Calculated properties

OFR2 predicts that a neutral Pt-on-Ag antisite in Pt2AgS3 in P-3m1 (36-atom cell) (remark: doubtful: the moment doesn't fit the electron count, so bands are partly filled on this k-mesh) has a net spin magnetization integrated over the cell of 0.704 μB and a largest local magnetic moment (spin contribution) of 0.208 μB.
PBEsol predicts that CoZr<sub>2</sub>Sc in Pnma, No. 62 has a volume per atom of 19.4 Å³ per atom.
LDA predicts that a phosphorus-on-sulfur substitution (P<sub>S</sub>) (next to 3 Cu and 1 Ge) in Cu<sub>2</sub>GeS<sub>3</sub> in Imm2, No. 44 (on 1 of 15 sublattice sites) (remark: doubtful: it includes the strain energy of another functional's geometry) has an energy of substitution of 1.19 eV.
r2SCAN gives a neutral aluminum vacancy defect (Vac<sub>Al</sub>) (site 4 of 4) in Al<sub>4</sub>Ag<sub>2</sub>MoNb in Pmm2, No. 25 (calculated in a cell of 32 atoms) a N(E) within ~0.4 eV of E<sub>F</sub> of 0.686 states/eV per atom.
PET-MAD-S 1.6 (machine-learned potential) predicts that Cs2Li2TiTe4 in P2 has a volume per atom of 36.8 Å³ per atom.
LDA predicts that an InAuSb(11-20) slab in P3m1, No. 156 (t<sub>film</sub> = 8.1 Å) (remark: doubtful: it includes the strain energy of another functional's geometry) has a surface formation energy of 0.88 J/m2.
HSE06 gives a neutral nickel vacancy defect (Vac<sub>Ni</sub>) in AuNi<sub>4</sub>Hf in F-43m, No. 216 (calculated in a cell of 24 atoms) a N(E) within ~0.4 eV of E<sub>F</sub> of 0.459 states/eV per atom.
PBEsol gives Cr5Fe3 in Cmmm a longitudinal sound speed in the polycrystalline material of 7.209 km/s, a speed of sound (shear waves, polycrystal) of 3.901 km/s and a Debye temperature from elastic constants of 582.5 K.
r2SCAN predicts that a BiPdCa(100) slab in Pnma, No. 62 (t<sub>film</sub> = 11.1 Å) has a surface formation energy of 0.81 J/m2.
PET-OMat-S (machine-learned potential) predicts that IrTa in P4/mmm, No. 123 has a volume per atom of 16.1 Å³ per atom. Experiment gives IrTa (Pmma) a volume of 15.47 Å³/atom (diffraction).
r2SCAN gives an Ag<sub>3</sub>CaSr(001) slab in Cmcm, No. 63 (t<sub>film</sub> = 9.3 Å) a mean nearest-neighbour distance of 2.937 Å, a geometric slab thickness excluding atomic radii of 7.177 Å and a minimum nearest-neighbour distance of 2.724 Å.
PBEsol predicts that the (001) surface of SrLaAgSe3 in P21/m (9.7 Å film) has an ionization potential of 4.83 eV.
SevenNet-l3i5 (machine-learned potential) predicts that a neutral scandium vacancy defect (Vac<sub>Sc</sub>) (next to 2 Co and 6 Ru) in CoRu<sub>5</sub>Sc<sub>6</sub> in Immm, No. 71 (24 atoms per supercell, pure elements as reference) has a defect formation enthalpy ΔH<sub>f</sub> of 3.25 eV.
optB88-vdW gives a MoW(010) slab in Cmme, No. 67 (t<sub>film</sub> = 6.7 Å) a WF of 4.62 eV.
LDA predicts that a neutral tungsten vacancy defect (Vac<sub>W</sub>) (next to 4 Ta and 4 W) in W<sub>3</sub>Ta<sub>2</sub> in R-3m, No. 166 (35-atom simulation cell, Ta-rich chemical potentials) (remark: doubtful: it includes the strain energy of another functional's geometry) has a defect formation enthalpy ΔH<sub>f</sub> of 4.40 eV.
WC gives an AuKSe(010) slab in Cmcm, No. 63 (t<sub>film</sub> = 4.1 Å) an EA of 1.75 eV.
HSE06 predicts that a 2D sheet of AlScCl<sub>6</sub> in R3, No. 146 (2 layers thick) has an ionization potential of 8.95 eV.
LDA gives K3ScH2F4 in C2/m (remark: doubtful: it includes the strain energy of another functional's geometry) a mixing energy relative to K<sub>3</sub>ScF<sub>6</sub> and K<sub>3</sub>ScH<sub>6</sub> in the C2/m structure of -9.442 meV atom⁻¹.
PBEsol predicts that a neutral magnesium vacancy defect (Vac<sub>Mg</sub>) (11-fold site) in SnAu<sub>2</sub>Mg<sub>4</sub> in R-3m, No. 166 (28 atoms per supercell, pure elements as reference) has a defect formation enthalpy ΔH<sub>f</sub> of 0.70 eV.
LDA predicts that a Sc<sub>2</sub>O(11-20) slab in P-3m1, No. 164 (t<sub>film</sub> = 6.4 Å) (remark: doubtful: it includes the strain energy of another functional's geometry) has a surface formation energy of 1.64 J/m2.
PET-OMat-S (machine-learned potential) predicts that ZnBa<sub>2</sub>AsSb in Cmc2<sub>1</sub>, No. 36 has an enthalpy of formation of -0.86 eV atom⁻¹.
r2SCAN gives Pt<sub>6</sub>Ge<sub>3</sub>Si in C2/m, No. 12 a unit-cell edge length a of 12.30 Å, a cell length b of 3.362 Å and a cell length c of 7.659 Å.
rVV10 gives Ga<sub>4</sub>TeS<sub>3</sub> in Cm, No. 8 a Voigt–Reuss–Hill shear modulus of 16.26 GPa, a VRH Young's modulus of 41.39 GPa and an isotropic Poisson ratio (VRH) of 0.273.
SCAN gives a neutral selenium vacancy defect (Vac<sub>Se</sub>) (site 3 of 3) in Zn<sub>5</sub>SSe<sub>3</sub>Te in P1, No. 1 (calculated in a cell of 30 atoms) a calculated largest gap near E<sub>F</sub> of 1.981 eV and a calculated highest occupied to lowest unoccupied eigenvalue gap of 1.981 eV.